Computed values

Q: What does r2SCAN+D3(BJ) give for AlNbSe2Te2 (P-6m2)?
A: The volume is 24.0 Å³/atom.

Q: What does BLYP give for BaAl4 (I4/mmm) (-1.5% uniaxial strain along [001])?
A: The volume is 25.4 Å³/atom.

Q: What does SevenNet-l3i5+D3(BJ) (machine-learned potential) give for Na3AsSe3 (R3c)?
A: The volume is 23.9 Å³/atom.

When unstrained Sb2Te3 (R-3m) is measured, the volume is 31.97 Å³/atom (302 K, diffraction).
Q: What does LDA give for Sb2Te3 (Pnma) (+3% isotropic strain within the (100) plane)?
A: The volume is 32.7 Å³/atom.